Calculated properties

Calculations on chalcopyrite CdSiAs2 (I-42d) with r2SCAN meta-GGA yield a lattice thermal conductivity along a at 300 K by the Boltzmann equation in r2SCAN of 7.86 W/(m K), a lattice thermal conductivity along b at 300 K by the Boltzmann equation in r2SCAN of 7.86 W/(m K), a lattice thermal conductivity along c at 300 K by the Boltzmann equation in r2SCAN of 7.09 W/(m K), a free path beyond which half of the heat is carried at 300 K by the Boltzmann equation in r2SCAN of 231.8 nm, a mean lattice thermal conductivity with one isotope of each element at 300 K by the Boltzmann equation in r2SCAN of 7.72 W/(m K) and a share of the heat-carrying phonons' scattering that is by four-phonon collisions at 300 K by the Boltzmann equation in r2SCAN of 14.3 %. With r2SCAN meta-GGA, we obtain for olivine Fe2SiS4 (remark: without scattering by spins) a lattice thermal conductivity along a at 300 K by the Boltzmann equation in r2SCAN of 2.00 W/(m K), a lattice thermal conductivity along b at 300 K by the Boltzmann equation in r2SCAN of 2.90 W/(m K), a lattice thermal conductivity along c at 300 K by the Boltzmann equation in r2SCAN of 3.71 W/(m K), a mean lattice thermal conductivity with one isotope of each element at 300 K by the Boltzmann equation in r2SCAN of 2.89 W/(m K) and a lattice thermal conductivity in its best direction at 300 K by the Boltzmann equation in r2SCAN of 3.71 W/(m K). With r²SCAN+rVV10, we obtain for Hg1 Li2 Sn1 Te4 (I-42m) a lattice thermal conductivity along a at 300 K by the Boltzmann equation in r2SCAN of 1.63 W/(m K), a lattice thermal conductivity along b at 300 K by the Boltzmann equation in r2SCAN of 1.63 W/(m K), a lattice thermal conductivity along c at 300 K by the Boltzmann equation in r2SCAN of 0.98 W/(m K), a free path beyond which half of the heat is carried at 300 K by the Boltzmann equation in r2SCAN of 36.6 nm, a mean lattice thermal conductivity with one isotope of each element at 300 K by the Boltzmann equation in r2SCAN of 1.43 W/(m K) and a share of the heat-carrying phonons' scattering that is by four-phonon collisions at 300 K by the Boltzmann equation in r2SCAN of 28.8 %. Calculations on Mg2 P2 Zn1 (P3m1) with r²SCAN+rVV10 yield a lattice thermal conductivity along a at 300 K by the Boltzmann equation in r2SCAN of 2.53 W/(m K), a lattice thermal conductivity along b at 300 K by the Boltzmann equation in r2SCAN of 2.53 W/(m K), a lattice thermal conductivity along c at 300 K by the Boltzmann equation in r2SCAN of 1.53 W/(m K), a free path beyond which half of the heat is carried at 300 K by the Boltzmann equation in r2SCAN of 14.0 nm, a mean lattice thermal conductivity with one isotope of each element at 300 K by the Boltzmann equation in r2SCAN of 2.22 W/(m K) and a share of the heat-carrying phonons' scattering that is by four-phonon collisions at 300 K by the Boltzmann equation in r2SCAN of 10.7 %. With r2SCAN meta-GGA, we obtain for enargite-type Cu3PSe4 a lattice thermal conductivity along a at 300 K by the Boltzmann equation in r2SCAN of 2.77 W/(m K), a lattice thermal conductivity along b at 300 K by the Boltzmann equation in r2SCAN of 2.63 W/(m K), a lattice thermal conductivity along c at 300 K by the Boltzmann equation in r2SCAN of 3.34 W/(m K), a free path beyond which half of the heat is carried at 300 K by the Boltzmann equation in r2SCAN of 104.7 nm, a mean lattice thermal conductivity with one isotope of each element at 300 K by the Boltzmann equation in r2SCAN of 2.92 W/(m K) and a share of the heat-carrying phonons' scattering that is by four-phonon collisions at 300 K by the Boltzmann equation in r2SCAN of 10.6 %. Calculations on Cd2 Mg1 O3 (Cmc21) with r2SCAN meta-GGA yield a lattice thermal conductivity along a at 300 K by the Boltzmann equation in r2SCAN of 6.72 W/(m K), a lattice thermal conductivity along b at 300 K by the Boltzmann equation in r2SCAN of 8.37 W/(m K), a lattice thermal conductivity along c at 300 K by the Boltzmann equation in r2SCAN of 11.26 W/(m K), a free path beyond which half of the heat is carried at 300 K by the Boltzmann equation in r2SCAN of 73.4 nm, a mean lattice thermal conductivity with one isotope of each element at 300 K by the Boltzmann equation in r2SCAN of 9.02 W/(m K) and a share of the heat-carrying phonons' scattering that is by four-phonon collisions at 300 K by the Boltzmann equation in r2SCAN of 10.3 %. Calculations on FeSi-type RuSi with r2SCAN meta-GGA yield a lattice thermal conductivity along a at 300 K by the Boltzmann equation in r2SCAN of 16.02 W/(m K), a lattice thermal conductivity along b at 300 K by the Boltzmann equation in r2SCAN of 16.02 W/(m K), a lattice thermal conductivity along c at 300 K by the Boltzmann equation in r2SCAN of 16.02 W/(m K), a free path beyond which half of the heat is carried at 300 K by the Boltzmann equation in r2SCAN of 71.4 nm, a mean lattice thermal conductivity with one isotope of each element at 300 K by the Boltzmann equation in r2SCAN of 16.69 W/(m K) and a share of the heat-carrying phonons' scattering that is by four-phonon collisions in r2SCAN at 300 K of 3.62 %. With r2SCAN meta-GGA, we obtain for Cd1 Mg4 S5 (I-4m2) a lattice thermal conductivity along a at 300 K by the Boltzmann equation in r2SCAN of 15.20 W/(m K), a lattice thermal conductivity along b at 300 K by the Boltzmann equation in r2SCAN of 15.20 W/(m K), a lattice thermal conductivity along c at 300 K by the Boltzmann equation in r2SCAN of 5.96 W/(m K), a free path beyond which half of the heat is carried at 300 K by the Boltzmann equation in r2SCAN of 37.5 nm, a mean lattice thermal conductivity with one isotope of each element at 300 K by the Boltzmann equation in r2SCAN of 12.62 W/(m K) and a share of the heat-carrying phonons' scattering that is by four-phonon collisions at 300 K by the Boltzmann equation in r2SCAN of 12.2 %. Calculations on O6 Sr2 U1 Zn1 (P21/c) with r2SCAN meta-GGA yield a lattice thermal conductivity along a at 300 K by the Boltzmann equation in r2SCAN of 2.61 W/(m K), a lattice thermal conductivity along b at 300 K by the Boltzmann equation in r2SCAN of 2.38 W/(m K), a lattice thermal conductivity along c at 300 K by the Boltzmann equation in r2SCAN of 2.65 W/(m K), a free path beyond which half of the heat is carried at 300 K by the Boltzmann equation in r2SCAN of 10.4 nm, a mean lattice thermal conductivity with one isotope of each element at 300 K by the Boltzmann equation in r2SCAN of 2.58 W/(m K) and a share of the heat-carrying phonons' scattering that is by four-phonon collisions at 300 K by the Boltzmann equation in r2SCAN of 9.1 %. Calculations on Be1 Cd1 S2 (I-42d) with r2SCAN meta-GGA yield a lattice thermal conductivity along a at 300 K by the Boltzmann equation in r2SCAN of 9.90 W/(m K), a lattice thermal conductivity along b at 300 K by the Boltzmann equation in r2SCAN of 9.90 W/(m K), a lattice thermal conductivity along c at 300 K by the Boltzmann equation in r2SCAN of 7.29 W/(m K), a free path beyond which half of the heat is carried at 300 K by the Boltzmann equation in r2SCAN of 209.2 nm, a mean lattice thermal conductivity with one isotope of each element at 300 K by the Boltzmann equation in r2SCAN of 9.30 W/(m K) and a share of the heat-carrying phonons' scattering that is by four-phonon collisions at 300 K by the Boltzmann equation in r2SCAN of 9.0 %. Calculations on Cs2 Ge1 Se3 (C2/m) with r²SCAN+rVV10 yield a lattice thermal conductivity along a at 300 K by the Boltzmann equation in r2SCAN of 0.32 W/(m K), a lattice thermal conductivity along b at 300 K by the Boltzmann equation in r2SCAN of 0.64 W/(m K), a lattice thermal conductivity along c at 300 K by the Boltzmann equation in r2SCAN of 0.31 W/(m K), a free path beyond which half of the heat is carried at 300 K by the Boltzmann equation in r2SCAN of 6.0 nm, a mean lattice thermal conductivity with one isotope of each element at 300 K by the Boltzmann equation in r2SCAN of 0.46 W/(m K) and a share of the heat-carrying phonons' scattering that is by four-phonon collisions at 300 K by the Boltzmann equation in r2SCAN of 25.4 %. Calculations on orthorhombic Gd2TiO5 with r2SCAN meta-GGA (remark: without scattering by spins) yield a lattice thermal conductivity along a at 300 K by the Boltzmann equation in r2SCAN of 5.25 W/(m K), a lattice thermal conductivity along b at 300 K by the Boltzmann equation in r2SCAN of 9.37 W/(m K), a lattice thermal conductivity along c at 300 K by the Boltzmann equation in r2SCAN of 5.51 W/(m K), a mean lattice thermal conductivity with one isotope of each element at 300 K by the Boltzmann equation in r2SCAN of 6.76 W/(m K) and a lattice thermal conductivity in its best direction at 300 K by the Boltzmann equation in r2SCAN of 9.37 W/(m K). With r²SCAN+rVV10, we obtain for Nb2 Te9 (P-1) a lattice thermal conductivity along a at 300 K by the Boltzmann equation in r2SCAN of 0.84 W/(m K), a lattice thermal conductivity along b at 300 K by the Boltzmann equation in r2SCAN of 0.60 W/(m K), a lattice thermal conductivity along c at 300 K by the Boltzmann equation in r2SCAN of 0.62 W/(m K), a free path beyond which half of the heat is carried at 300 K by the Boltzmann equation in r2SCAN of 16.2 nm, a mean lattice thermal conductivity with one isotope of each element at 300 K by the Boltzmann equation in r2SCAN of 0.77 W/(m K) and a share of the heat-carrying phonons' scattering that is by four-phonon collisions at 300 K by the Boltzmann equation in r2SCAN of 19.4 %. With r2SCAN meta-GGA, we obtain for chalcopyrite CuGaTe2 (I-42d) a lattice thermal conductivity along a at 300 K by the Boltzmann equation in r2SCAN of 11.82 W/(m K), a lattice thermal conductivity along b at 300 K by the Boltzmann equation in r2SCAN of 11.82 W/(m K), a lattice thermal conductivity along c at 300 K by the Boltzmann equation in r2SCAN of 11.86 W/(m K), a free path beyond which half of the heat is carried at 300 K by the Boltzmann equation in r2SCAN of 170.9 nm, a mean lattice thermal conductivity with one isotope of each element at 300 K by the Boltzmann equation in r2SCAN of 12.07 W/(m K) and a share of the heat-carrying phonons' scattering that is by four-phonon collisions at 300 K by the Boltzmann equation in r2SCAN of 15.0 %. As measured, it has a thermal conductivity of 6.7 W/(m K) (300 K, less the electrons' part, lattice part) and a thermal conductivity of 0.064 W/(cm K) (chalcopyrite). Calculations on Cd1 Ho2 Te4 (Fd-3m) with r2SCAN meta-GGA yield a lattice thermal conductivity along a at 300 K by the Boltzmann equation in r2SCAN of 2.33 W/(m K), a lattice thermal conductivity along b at 300 K by the Boltzmann equation in r2SCAN of 2.33 W/(m K), a lattice thermal conductivity along c at 300 K by the Boltzmann equation in r2SCAN of 2.33 W/(m K), a free path beyond which half of the heat is carried at 300 K by the Boltzmann equation in r2SCAN of 108.9 nm, a mean lattice thermal conductivity with one isotope of each element at 300 K by the Boltzmann equation in r2SCAN of 2.34 W/(m K) and a share of the heat-carrying phonons' scattering that is by four-phonon collisions at 300 K by the Boltzmann equation in r2SCAN of 12.5 %. Calculations on Lu6 O12 W1 (R-3) with r2SCAN meta-GGA yield a lattice thermal conductivity along a at 300 K by the Boltzmann equation in r2SCAN of 3.71 W/(m K), a lattice thermal conductivity along b at 300 K by the Boltzmann equation in r2SCAN of 3.71 W/(m K), a lattice thermal conductivity along c at 300 K by the Boltzmann equation in r2SCAN of 4.87 W/(m K), a free path beyond which half of the heat is carried at 300 K by the Boltzmann equation in r2SCAN of 52.5 nm, a mean lattice thermal conductivity with one isotope of each element at 300 K by the Boltzmann equation in r2SCAN of 4.10 W/(m K) and a share of the heat-carrying phonons' scattering that is by four-phonon collisions at 300 K by the Boltzmann equation in r2SCAN of 13.0 %. With r2SCAN meta-GGA, we obtain for γ-PbGe4O9 a lattice thermal conductivity along a at 300 K by the Boltzmann equation in r2SCAN of 3.24 W/(m K), a lattice thermal conductivity along b at 300 K by the Boltzmann equation in r2SCAN of 2.44 W/(m K), a lattice thermal conductivity along c at 300 K by the Boltzmann equation in r2SCAN of 4.89 W/(m K), a free path beyond which half of the heat is carried at 300 K by the Boltzmann equation in r2SCAN of 8.6 nm, a mean lattice thermal conductivity with one isotope of each element at 300 K by the Boltzmann equation in r2SCAN of 3.45 W/(m K) and a share of the heat-carrying phonons' scattering that is by four-phonon collisions at 300 K by the Boltzmann equation in r2SCAN of 6.9 %. Calculations on La3 O6 Y1 (Ia-3) with r2SCAN meta-GGA yield a lattice thermal conductivity along a at 300 K by the Boltzmann equation in r2SCAN of 6.42 W/(m K), a lattice thermal conductivity along b at 300 K by the Boltzmann equation in r2SCAN of 6.42 W/(m K), a lattice thermal conductivity along c at 300 K by the Boltzmann equation in r2SCAN of 6.42 W/(m K), a free path beyond which half of the heat is carried at 300 K by the Boltzmann equation in r2SCAN of 87.9 nm, a mean lattice thermal conductivity with one isotope of each element at 300 K by the Boltzmann equation in r2SCAN of 6.42 W/(m K) and a share of the heat-carrying phonons' scattering that is by four-phonon collisions at 300 K by the Boltzmann equation in r2SCAN of 2.6 %. With r2SCAN meta-GGA, we obtain for Ba1 O2 Zn1 (P3121) a lattice thermal conductivity along a at 300 K by the Boltzmann equation in r2SCAN of 2.74 W/(m K), a lattice thermal conductivity along b at 300 K by the Boltzmann equation in r2SCAN of 2.74 W/(m K), a lattice thermal conductivity along c at 300 K by the Boltzmann equation in r2SCAN of 3.17 W/(m K), a free path beyond which half of the heat is carried at 300 K by the Boltzmann equation in r2SCAN of 42.2 nm, a mean lattice thermal conductivity with one isotope of each element at 300 K by the Boltzmann equation in r2SCAN of 2.89 W/(m K) and a share of the heat-carrying phonons' scattering that is by four-phonon collisions at 300 K by the Boltzmann equation in r2SCAN of 10.0 %. Calculations on Hg1 Mg1 Te2 (P-4m2) with r²SCAN+rVV10 yield a lattice thermal conductivity along a at 300 K by the Boltzmann equation in r2SCAN of 1.30 W/(m K), a lattice thermal conductivity along b at 300 K by the Boltzmann equation in r2SCAN of 1.30 W/(m K), a lattice thermal conductivity along c at 300 K by the Boltzmann equation in r2SCAN of 0.88 W/(m K), a free path beyond which half of the heat is carried at 300 K by the Boltzmann equation in r2SCAN of 10.6 nm, a mean lattice thermal conductivity with one isotope of each element at 300 K by the Boltzmann equation in r2SCAN of 1.17 W/(m K) and a share of the heat-carrying phonons' scattering that is by four-phonon collisions at 300 K by the Boltzmann equation in r2SCAN of 37.7 %. Calculations on Cd1 Cu2 Ge1 Se1 Te3 (Cm) with r²SCAN+rVV10 yield a lattice thermal conductivity along a at 300 K by the Boltzmann equation in r2SCAN of 4.52 W/(m K), a lattice thermal conductivity along b at 300 K by the Boltzmann equation in r2SCAN of 4.25 W/(m K), a lattice thermal conductivity along c at 300 K by the Boltzmann equation in r2SCAN of 3.95 W/(m K), a free path beyond which half of the heat is carried at 300 K by the Boltzmann equation in r2SCAN of 102.9 nm, a mean lattice thermal conductivity with one isotope of each element at 300 K by the Boltzmann equation in r2SCAN of 4.21 W/(m K) and a share of the heat-carrying phonons' scattering that is by four-phonon collisions at 300 K by the Boltzmann equation in r2SCAN of 15.2 %. Calculations on In4Se3 (Pnnm) with r²SCAN+rVV10 yield a lattice thermal conductivity along a at 300 K by the Boltzmann equation in r2SCAN of 0.66 W/(m K), a lattice thermal conductivity along b at 300 K by the Boltzmann equation in r2SCAN of 0.56 W/(m K), a lattice thermal conductivity along c at 300 K by the Boltzmann equation in r2SCAN of 1.18 W/(m K), a free path beyond which half of the heat is carried at 300 K by the Boltzmann equation in r2SCAN of 25.6 nm, a mean lattice thermal conductivity with one isotope of each element at 300 K by the Boltzmann equation in r2SCAN of 0.80 W/(m K) and a share of the heat-carrying phonons' scattering that is by four-phonon collisions at 300 K by the Boltzmann equation in r2SCAN of 17.1 %. As measured, it has a thermal conductivity of 0.84 W/(m K) (polycrystal, 323 K, less the electrons' part, laser flash) and a thermal conductivity of 1 W/(m K) (polycrystal, 298 K, spark plasma sintered, micron-sized grains). With r2SCAN meta-GGA, we obtain for Al2 P1 Sb1 (I-42d) a lattice thermal conductivity along a at 300 K by the Boltzmann equation in r2SCAN of 32.11 W/(m K), a lattice thermal conductivity along b at 300 K by the Boltzmann equation in r2SCAN of 32.11 W/(m K), a lattice thermal conductivity along c at 300 K by the Boltzmann equation in r2SCAN of 29.73 W/(m K), a free path beyond which half of the heat is carried at 300 K by the Boltzmann equation in r2SCAN of 600.6 nm, a mean lattice thermal conductivity with one isotope of each element at 300 K by the Boltzmann equation in r2SCAN of 31.70 W/(m K) and a share of the heat-carrying phonons' scattering that is by four-phonon collisions at 300 K by the Boltzmann equation in r2SCAN of 6.6 %. Calculations on N4 Zr3 (Pnma) with r2SCAN meta-GGA yield a lattice thermal conductivity along a at 300 K by the Boltzmann equation in r2SCAN of 3.04 W/(m K), a lattice thermal conductivity along b at 300 K by the Boltzmann equation in r2SCAN of 8.07 W/(m K), a lattice thermal conductivity along c at 300 K by the Boltzmann equation in r2SCAN of 4.03 W/(m K), a free path beyond which half of the heat is carried at 300 K by the Boltzmann equation in r2SCAN of 11.7 nm, a mean lattice thermal conductivity with one isotope of each element at 300 K by the Boltzmann equation in r2SCAN of 5.13 W/(m K) and a share of the heat-carrying phonons' scattering that is by four-phonon collisions at 300 K by the Boltzmann equation in r2SCAN of 7.3 %. With r²SCAN+rVV10, we obtain for Ca1 Gd2 Te4 (P2/m) (remark: without scattering by spins) a lattice thermal conductivity along a at 300 K by the Boltzmann equation in r2SCAN of 3.11 W/(m K), a lattice thermal conductivity along b at 300 K by the Boltzmann equation in r2SCAN of 4.05 W/(m K), a lattice thermal conductivity along c at 300 K by the Boltzmann equation in r2SCAN of 2.44 W/(m K), a mean lattice thermal conductivity with one isotope of each element at 300 K by the Boltzmann equation in r2SCAN of 3.15 W/(m K) and a lattice thermal conductivity in its best direction at 300 K by the Boltzmann equation in r2SCAN of 4.05 W/(m K). Calculations on Cd1 Mg4 Te5 (P3m1) with r²SCAN+rVV10 yield a lattice thermal conductivity along a at 300 K by the Boltzmann equation in r2SCAN of 6.63 W/(m K), a lattice thermal conductivity along b at 300 K by the Boltzmann equation in r2SCAN of 6.63 W/(m K), a lattice thermal conductivity along c at 300 K by the Boltzmann equation in r2SCAN of 3.95 W/(m K), a free path beyond which half of the heat is carried at 300 K by the Boltzmann equation in r2SCAN of 74.5 nm, a mean lattice thermal conductivity with one isotope of each element at 300 K by the Boltzmann equation in r2SCAN of 5.94 W/(m K) and a share of the heat-carrying phonons' scattering that is by four-phonon collisions at 300 K by the Boltzmann equation in r2SCAN of 20.0 %. With r2SCAN meta-GGA, we obtain for Cd1 Hg1 S2 (P3m1) a lattice thermal conductivity along a at 300 K by the Boltzmann equation in r2SCAN of 2.04 W/(m K), a lattice thermal conductivity along b at 300 K by the Boltzmann equation in r2SCAN of 2.04 W/(m K), a lattice thermal conductivity along c at 300 K by the Boltzmann equation in r2SCAN of 1.33 W/(m K), a free path beyond which half of the heat is carried at 300 K by the Boltzmann equation in r2SCAN of 11.6 nm, a mean lattice thermal conductivity with one isotope of each element at 300 K by the Boltzmann equation in r2SCAN of 1.82 W/(m K) and a share of the heat-carrying phonons' scattering that is by four-phonon collisions at 300 K by the Boltzmann equation in r2SCAN of 37.0 %. Calculations on Gd2 O4 Sr1 (Pnma) with r2SCAN meta-GGA (remark: without scattering by spins) yield a lattice thermal conductivity along a at 300 K by the Boltzmann equation in r2SCAN of 2.16 W/(m K), a lattice thermal conductivity along b at 300 K by the Boltzmann equation in r2SCAN of 5.03 W/(m K), a lattice thermal conductivity along c at 300 K by the Boltzmann equation in r2SCAN of 2.06 W/(m K), a mean lattice thermal conductivity with one isotope of each element at 300 K by the Boltzmann equation in r2SCAN of 3.10 W/(m K) and a lattice thermal conductivity in its best direction at 300 K by the Boltzmann equation in r2SCAN of 5.03 W/(m K). Calculations on CuAlTe2 (I-42d) with r2SCAN meta-GGA yield a lattice thermal conductivity along a at 300 K by the Boltzmann equation in r2SCAN of 9.84 W/(m K), a lattice thermal conductivity along b at 300 K by the Boltzmann equation in r2SCAN of 9.84 W/(m K), a lattice thermal conductivity along c at 300 K by the Boltzmann equation in r2SCAN of 9.71 W/(m K), a free path beyond which half of the heat is carried at 300 K by the Boltzmann equation in r2SCAN of 149.0 nm, a mean lattice thermal conductivity with one isotope of each element at 300 K by the Boltzmann equation in r2SCAN of 10.03 W/(m K) and a share of the heat-carrying phonons' scattering that is by four-phonon collisions at 300 K by the Boltzmann equation in r2SCAN of 16.0 %. When it is measured, the thermal conductivity is 0.032 W/(cm K) (chalcopyrite) and the thermal conductivity is 0.0325 W/(cm K) (chalcopyrite). Calculations on NaGaGe2O6 (C2/c) with r2SCAN meta-GGA yield a lattice thermal conductivity along a at 300 K by the Boltzmann equation in r2SCAN of 3.00 W/(m K), a lattice thermal conductivity along b at 300 K by the Boltzmann equation in r2SCAN of 3.32 W/(m K), a lattice thermal conductivity along c at 300 K by the Boltzmann equation in r2SCAN of 4.53 W/(m K), a free path beyond which half of the heat is carried at 300 K by the Boltzmann equation in r2SCAN of 18.8 nm, a mean lattice thermal conductivity with one isotope of each element at 300 K by the Boltzmann equation in r2SCAN of 3.68 W/(m K) and a share of the heat-carrying phonons' scattering that is by four-phonon collisions at 300 K by the Boltzmann equation in r2SCAN of 15.3 %. Calculations on As1 Cd1 Ga1 S1 (R3m) with r2SCAN meta-GGA yield a lattice thermal conductivity along a at 300 K by the Boltzmann equation in r2SCAN of 14.61 W/(m K), a lattice thermal conductivity along b at 300 K by the Boltzmann equation in r2SCAN of 14.61 W/(m K), a lattice thermal conductivity along c at 300 K by the Boltzmann equation in r2SCAN of 12.09 W/(m K), a free path beyond which half of the heat is carried at 300 K by the Boltzmann equation in r2SCAN of 108.2 nm, a mean lattice thermal conductivity with one isotope of each element at 300 K by the Boltzmann equation in r2SCAN of 14.23 W/(m K) and a share of the heat-carrying phonons' scattering that is by four-phonon collisions at 300 K by the Boltzmann equation in r2SCAN of 16.0 %. Calculations on La2Be2GeO7 (P-421m) with r2SCAN meta-GGA yield a lattice thermal conductivity along a at 300 K by the Boltzmann equation in r2SCAN of 6.72 W/(m K), a lattice thermal conductivity along b at 300 K by the Boltzmann equation in r2SCAN of 6.72 W/(m K), a lattice thermal conductivity along c at 300 K by the Boltzmann equation in r2SCAN of 7.06 W/(m K), a free path beyond which half of the heat is carried at 300 K by the Boltzmann equation in r2SCAN of 84.8 nm, a mean lattice thermal conductivity with one isotope of each element at 300 K by the Boltzmann equation in r2SCAN of 6.85 W/(m K) and a share of the heat-carrying phonons' scattering that is by four-phonon collisions at 300 K by the Boltzmann equation in r2SCAN of 4.4 %.